| Compound | Symmetry | Method | Remark | Result | expt. |
|---|---|---|---|---|---|
| Ce3FeC3 | P63/m | r2SCAN | the magnetic order is undecided | maximum magnetic moment on an individual atom 1.54 μB; volume magnetization μ0M 0.39 T; Fermi-level spin polarization magnitude 30 %; energetic preference for ferromagnetism over the lowest-lying alternative ordering 1 meV per magnetic atom | - |
| NdMn4Si2 | Cmmm | r2SCAN | 4f moments left out | maximum magnetic moment on an individual atom 3.71 μB; volume magnetization μ0M 0.00 T; Fermi-level spin polarization magnitude 0.00 % | - |
| Sr2Ag2NiO2Se2 | I4/mmm | r²SCAN+rVV10 | - | maximum magnetic moment on an individual atom 1.51 μB; volume magnetization μ0M 0.00 T; energetic preference for ferromagnetism over the lowest-lying alternative ordering -100 meV per magnetic atom | - |
| Sc2InN | Cmcm | r2SCAN | the magnetic order is undecided | maximum magnetic moment on an individual atom 0.11 μB; volume magnetization μ0M 0.09 T; Fermi-level spin polarization magnitude 10 % | - |
| La2Al2Ge | Cmcm | r2SCAN | the magnetic order is undecided | maximum magnetic moment on an individual atom 0.19 μB; volume magnetization μ0M 0.05 T; Fermi-level spin polarization magnitude 16 %; energetic preference for ferromagnetism over the lowest-lying alternative ordering 2 meV per magnetic atom | - |
| AgSi15C16 | I-43m | r2SCAN | - | maximum magnetic moment on an individual atom 0.28 μB; volume magnetization μ0M 0.00 T; energetic preference for ferromagnetism over the lowest-lying alternative ordering -38 meV per magnetic atom | - |
| CeCrF6 | P312 | r²SCAN+U | the magnetic order is undecided | maximum magnetic moment on an individual atom 2.41 μB; volume magnetization μ0M 0.39 T | - |
| TiMnIr2 | Fm-3m | r2SCAN | - | maximum magnetic moment on an individual atom 3.94 μB; volume magnetization μ0M 0.99 T; Fermi-level spin polarization magnitude 19 %; energetic preference for ferromagnetism over the lowest-lying alternative ordering 63 meV per magnetic atom | - |
| SnVO4 | Cmmm | HSE06 | the magnetic order is undecided | maximum magnetic moment on an individual atom 0.81 μB; volume magnetization μ0M 0.18 T; energetic preference for ferromagnetism over the lowest-lying alternative ordering 0.0 meV per magnetic atom | - |
| Ra2BiFeS5 | Pnma | r²SCAN+rVV10 | - | maximum magnetic moment on an individual atom 3.49 μB; volume magnetization μ0M 0.00 T; energetic preference for ferromagnetism over the lowest-lying alternative ordering -11 meV per magnetic atom | - |
| Mn2Ga5 | P4/mbm | r2SCAN | the magnetic order is undecided | maximum magnetic moment on an individual atom 2.87 μB; volume magnetization μ0M 0.58 T; Fermi-level spin polarization magnitude 27 %; energetic preference for ferromagnetism over the lowest-lying alternative ordering 1 meV per magnetic atom | ordered moment = 1.777 μB (for Mn, neutron diffraction), saturation moment per atom = 0.3871 μB (magnetisation measurement) |
| Sc7CrV8O32 | C2 | r2SCAN | the magnetic order is undecided | maximum magnetic moment on an individual atom 2.39 μB; volume magnetization μ0M 0.07 T; energetic preference for ferromagnetism over the lowest-lying alternative ordering 0.0 meV per magnetic atom | - |
| Ba3Fe2TiO8 | Ama2 | r²SCAN+U | - | maximum magnetic moment on an individual atom 3.74 μB; volume magnetization μ0M 0.00 T; energetic preference for ferromagnetism over the lowest-lying alternative ordering -24 meV per magnetic atom | - |
| Nd5Ge3C | P-31m | r2SCAN | 4f moments left out; the magnetic order is undecided | maximum magnetic moment on an individual atom 0.06 μB; volume magnetization μ0M 0.04 T; Fermi-level spin polarization magnitude 3 % | - |
| Fe8Al3 | R-3m | r2SCAN | - | maximum magnetic moment on an individual atom 2.65 μB; volume magnetization μ0M 1.70 T; Fermi-level spin polarization magnitude 52 %; energetic preference for ferromagnetism over the lowest-lying alternative ordering 39 meV per magnetic atom | - |
| BaYFe2O5 | Pmma | r²SCAN+U | - | maximum magnetic moment on an individual atom 3.73 μB; volume magnetization μ0M 0.00 T; energetic preference for ferromagnetism over the lowest-lying alternative ordering -169 meV per magnetic atom | - |
| MgNbBr6 | P-31c | r²SCAN+rVV10 | - | maximum magnetic moment on an individual atom 0.72 μB; volume magnetization μ0M 0.05 T; energetic preference for ferromagnetism over the lowest-lying alternative ordering 2 meV per magnetic atom | - |
| BiMg3Cr8F48 | P1 | r²SCAN+U+rVV10 | the magnetic order is undecided | maximum magnetic moment on an individual atom 1.48 μB; volume magnetization μ0M 0.14 T; energetic preference for ferromagnetism over the lowest-lying alternative ordering 1 meV per magnetic atom | - |
| Co5Ir4 | I4/mmm | r2SCAN | - | maximum magnetic moment on an individual atom 1.95 μB; volume magnetization μ0M 1.04 T; Fermi-level spin polarization magnitude 30 %; energetic preference for ferromagnetism over the lowest-lying alternative ordering 9 meV per magnetic atom | - |
| FeCo4Ga | C2/m | r2SCAN | - | maximum magnetic moment on an individual atom 3.01 μB; volume magnetization μ0M 1.67 T; Fermi-level spin polarization magnitude 57 %; energetic preference for ferromagnetism over the lowest-lying alternative ordering 52 meV per magnetic atom | - |
| Ni4ScSb3O12 | P1 | r²SCAN+U+rVV10 | - | maximum magnetic moment on an individual atom 1.67 μB; volume magnetization μ0M 0.00 T; energetic preference for ferromagnetism over the lowest-lying alternative ordering -33 meV per magnetic atom | - |
| RhSi31B16P16 | C2 | r2SCAN | the magnetic order is undecided | maximum magnetic moment on an individual atom 0.26 μB; volume magnetization μ0M 0.01 T | - |
| β-NiUO4 | - | r²SCAN+U+rVV10 | - | maximum magnetic moment on an individual atom 1.68 μB; volume magnetization μ0M 0.00 T; energetic preference for ferromagnetism over the lowest-lying alternative ordering -3 meV per magnetic atom | - |
| Cu6CoO8 | Fm-3m | r2SCAN | - | maximum magnetic moment on an individual atom 2.41 μB; volume magnetization μ0M 0.06 T; Fermi-level spin polarization magnitude 28 %; energetic preference for ferromagnetism over the lowest-lying alternative ordering 101 meV per magnetic atom | - |